ordered CrSn0.5Ge1.5 (Amm2, no. 38) was studied in PBEsol (remark: doubtful: it relaxed to a cell whose proportions differ from the given one's by over 8%), where its formation energy equals 0.1 eV/atom.
beta-silicon nitride was studied in PBEsol+D3 (remark: doubtful: it includes the strain energy of another functional's geometry), where its formation energy equals -1.2 eV/atom. Experimentally, it has a formation enthalpy of -828 kJ/mol (powder, 298.15 K, fluorine combustion calorimetry).